Calculated properties

Cs2TlBiCl6 (Fm-3m) was studied in DD-RSH-CAM with spin-orbit coupling, where its calculated energy gap equals 2.01 eV.
Within r2SCAN+rVV10, Cr(SH)S (R3m, No. 160) is found to have a calculated energy gap of 1.72 eV.
Within HSE06, ZrTiO4 (Pc) is found to have a calculated energy gap of 4.82 eV. Experiment gives ZrTiO4 (alloy, Pbcn) a band gap of 3.65 eV (diffuse reflectance at room temperature).
Within r2SCAN, Pb₂ZnWO₆ (R3m, No. 160) is found to have a calculated energy gap of 3.02 eV.
BSeCl (Amm2) was studied in HSE06, where its calculated energy gap equals 2.74 eV.
Ba₂CeTiO₆ (C2/m, No. 12) was studied in HSE06, where its calculated energy gap equals 4.01 eV.
CuHgAlBr6 (C2) was studied in HSE06, where its calculated energy gap equals 2.54 eV.
Within HSE06+D3, HfGeTe₄ (Cmc2₁, No. 36) is found to have a calculated energy gap of 0.59 eV. Measurements on HfGeTe4 (Cmc21) find an optical gap of 0.6 eV (assuming an indirect gap, at room temperature, from a Tauc plot of absorption).